ThGa2Si2(0001) surface (P63/mmc)
functional: r²SCAN
E_surf: 0.83 J m-2

AgIn2AsSe2 (I-4m2)
functional: HSE06
calculated smallest valence-to-conduction band separation at the same k-point: 0.54 eV
calculated band gap including spin-orbit coupling: 0.45 eV

Ni2Mo3O8 (P63mc)
functional: HSE06
calculated smallest valence-to-conduction band separation at the same k-point: 2.77 eV
calculated band gap including spin-orbit coupling: 2.73 eV
experimental value: band gap = 1.7 eV (polar hexagonal A2Mo3O8 (kamiokite type), single crystal, optical transmittance)

AgIr(SO4)2 (C2/m)
functional: HSE06
formation energy from the elements: -1.06 eV per atom

Zn4InAsSe4 (R3m)
functional: HSE06
calculated smallest valence-to-conduction band separation at the same k-point: 1.13 eV
calculated band gap including spin-orbit coupling: 0.99 eV

LiB6 (Cmmm)
functional: r²SCAN
calculated smallest valence-to-conduction band separation at the same k-point: 2.26 eV

CsNa2Hf6N9 (C2/m)
functional: r²SCAN
total magnetic moment per atom: 0.00 μB/atom

Hf2TiWC4 (P2/m)
functional: r²SCAN
mass density: 11.74 g/cm³
formation energy with respect to competing phases: 67 meV/atom
E_coh per atom: 7.76 eV per atom
density of states at the Fermi level: 0.32 per eV per atom

Hf2Au(10-10) surface (P63/mmc)
functional: r²SCAN
E_surf: 1.45 J m-2

Fe3Ni2Si3 (P63/mcm)
functional: r²SCAN
bulk modulus: 194 GPa

Zr23O4N28(11-1) surface (C2/m)
functional: r²SCAN
E_surf: 1.72 J m-2

VW4Ge2Si (I4/mcm)
functional: PBEsol
shear modulus: 127 GPa
elastic modulus: 329 GPa

Zr5C4O(0001) surface (R-3m)
functional: r²SCAN
E_surf: 1.16 J m-2

SrLaAlGeO6 (R3)
functional: r²SCAN
formation energy from the elements: -3.04 eV per atom

Ru3Be(0001) surface (P63/mmc)
functional: r²SCAN
electron work function: 5.00 eV

Ca15AgO16 (C2/m)
functional: r²SCAN0
remark: the magnetic order is undecided
total magnetic moment per atom: 0.03 μB/atom

Hf2Hg2B3 (P-3m1)
functional: r²SCAN+rVV10
formation energy from the elements: -0.71 eV per atom

RbZr2N3 (P-3m1)
functional: r²SCAN
calculated energy band gap: 1.88 eV

Ti2TaAl2C2 (R-3m)
functional: r²SCAN
average volume per atom: 13.7 Å^3/atom

Sc9Co4Ga3 (P4/mmm), neutral missing Sc atom, μ_Sc at the Sc-rich limit
functional: r²SCAN
formation enthalpy: 0.64 eV

Cd2ZnSe3 (Pnma)
functional: HSE06
calculated energy band gap: 1.90 eV
experimental value: Cd2ZnSe3 (alloy, P63mc): band gap = 1.99 eV (295 K, photoluminescence)

Hg32Be7RhSe40 (P-4)
functional: r²SCAN+rVV10
maximum on-site magnetic moment: 1.42 μB
spontaneous magnetization: 0.00 T
absolute value of the spin polarization at E_F: 0.00 %
energetic preference for ferromagnetism over the lowest-lying alternative ordering: -7 meV per magnetic atom

Sc2Si2O7 (P43212)
functional: DD-r²SCANH
calculated energy band gap: 8.00 eV

Cd(OH)F (P212121)
functional: HSE06+D3
formation energy from the elements: -1.60 eV per atom

KGa3F8 (P4/nmm)
functional: r²SCAN+rVV10
mass density: 4.07 g/cm³
formation energy with respect to competing phases: 54 meV/atom
E_coh per atom: 4.21 eV per atom

Co3Ni3GeP2 (P-62m)
functional: LDA
mass density: 8.44 g/cm³
formation energy with respect to competing phases: 94 meV/atom
density of states at the Fermi level: 0.71 per eV per atom

MnF2 (Pbcn)
functional: r²SCAN+U
maximum on-site magnetic moment: 4.23 μB
spontaneous magnetization: 0.00 T
energetic preference for ferromagnetism over the lowest-lying alternative ordering: -18 meV per magnetic atom
experimental value: MnF2 (rutile, P42/mnm): ordered moment = 5 μB (for Mn)

Ca3LaFe8As8 (C2/m)
functional: r²SCAN
mass density: 5.81 g/cm³
formation energy with respect to competing phases: 25 meV/atom
E_coh per atom: 4.14 eV per atom
density of states at the Fermi level: 0.34 per eV per atom

GdAg11AlAs3Se16 (Pm)
functional: r²SCAN+rVV10
formation energy from the elements: -0.28 eV per atom

Na3(OH)Te(21-31) surface (R3m)
functional: r²SCAN+rVV10
remark: may be polar
E_surf: 0.50 J m-2

Cd2Zn2Ti9N8 (P-3m1)
functional: r²SCAN
formation energy from the elements: -1.51 eV per atom

B2 SnTe(111) surface
functional: r²SCAN+rVV10
electron work function: 4.70 eV
experimental value: SnTe (cubic, Fm-3m): work function = 5.4 eV (298 K)